Simulation summary

potassium metaarsenate (KAsO3) [P2_12_12_1]; HSE; theoretical energy gap 5.40 eV
scheelite-type SrMoO4 [I41/a]; DD-r²SCANH with spin-orbit coupling; theoretical energy gap 6.75 eV
Ge1 Hg1 N2 [Pna2_1]; HSE; theoretical energy gap 1.16 eV
Ca1 Sb4 Te7 [P-3m1]; r²SCAN+rVV10; theoretical energy gap 0.45 eV
Ba1 Ge1 O6 Te1 [P312]; HSE; theoretical energy gap 5.03 eV
N2 W1 Y1 [P-1]; r²SCAN; theoretical energy gap 0.14 eV
B2 ScRu [Pm-3m]; revTPSS; theoretical energy gap 0.00 eV
Ag1 Cd2 Ga1 Te4 [I-42m]; DD-r²SCANH with spin-orbit coupling; theoretical energy gap 1.35 eV
B6 Cd1 Hf1 O18 Sr6 [R-3]; DD-RSH-CAM with spin-orbit coupling; theoretical energy gap 8.05 eV
Gd1 S3 Sc1 [Pnma]; HSE; theoretical energy gap 2.80 eV; vs observed: band gap = 2.1 eV (optical band gap)
scheelite-type lanthanum arsenate; r²SCAN; theoretical energy gap 4.87 eV
Al3 Cu1 P2 Se2 [P-4m2]; HSE; theoretical energy gap 1.92 eV
Bi4 O4 Se3 [Cm]; HSE06+D3; theoretical energy gap 1.31 eV
Ge1 Hg1 Na2 Te4 [I-42m]; HSE; theoretical energy gap 0.59 eV
Cd1 Cl1 F1 [P4/nmm]; r²SCAN+D4; theoretical energy gap 3.05 eV
K3 O3 Sm1 [Imma]; HSE (remark: 4f levels left out); theoretical energy gap 2.59 eV
Tl3Cu3Ta2S8 [C2]; r²SCAN; theoretical energy gap 2.06 eV
RbKSbF5 [Cmcm]; HSE; theoretical energy gap 5.90 eV
L-LiTa3O8; HSE; theoretical energy gap 5.26 eV
C4 Pd1 Th6 [Cmcm]; HSE; theoretical energy gap 0.00 eV
Ge1 I3 Li1 [Cmc2_1]; HSE06+D3; theoretical energy gap 2.58 eV
Ba2 La2 Se5 [Cmcm]; DD-RSH-CAM with spin-orbit coupling; theoretical energy gap 2.53 eV
double perovskite barium indium tantalate; HSE; theoretical energy gap 5.91 eV
Al2 Ga1 N3 [Cmc2_1]; DD-r²SCANH with spin-orbit coupling; theoretical energy gap 5.67 eV; vs observed: Al2 Ga1 N3 (alloy, P63mc): band gap = 4.87 eV (film, optical transmittance and reflectance)